Crystal & Space group & System & experiment & Functional & Theoretical minimum direct band gap [eV] \\
\hline
Ga2AlN3 & I-4m2, no. 119 & +1.5% shear strain between [100] and [001] & Ga2AlN3 (alloy, P63mc): band gap = 4.09 eV (film, photoluminescence peak) & GGA-PBE & 2.455 \\